DFT results

At the AFQMC on the volume (with the RPA's size correction and r²SCAN's curve) level, zircon (ZrSiO<sub>4</sub>) shows a V<sub>0</sub> (AFQMC) of 10.85 Å³ per atom and a bulk modulus from auxiliary-field quantum Monte Carlo of 230 GPa. Experimentally, ZrSiO4 (I41/amd) has a volume of 10.90 Å³/atom (diffraction) and a bulk modulus of 234 GPa (zircon, single crystal, 298 K, assumed K' of 4; data considered anomalous, high-pressure X-ray diffraction). According to AFQMC on the volume (with the RPA's size correction), SrCaAlNbO<sub>6</sub> (#146) has a V<sub>0</sub> (AFQMC) of 11.48 Å³ per atom, an AFQMC volume correction of 0.1 % and a bulk modulus from auxiliary-field quantum Monte Carlo of 184 GPa. According to AFQMC on the volume (with the RPA's size correction), θ-Al<sub>2</sub>O<sub>3</sub> (#12) has a V<sub>0</sub> (AFQMC) of 9.45 Å³ per atom, an AFQMC volume correction of 0.9 % and a bulk modulus from auxiliary-field quantum Monte Carlo of 199 GPa. As measured, it has a volume of 9.37 Å³/atom (diffraction). As measured, Al2O3 (R-3c) has a bulk modulus of 250 GPa (ceramic, hot-pressed, density 3.92 g/cm3, ultrasonic velocity). According to AFQMC on the volume (with the RPA's size correction), YScAl<sub>2</sub>O<sub>6</sub> (#26) has a V<sub>0</sub> (AFQMC) of 9.78 Å³ per atom, an AFQMC volume correction of 0.2 % and a bulk modulus from auxiliary-field quantum Monte Carlo of 218 GPa.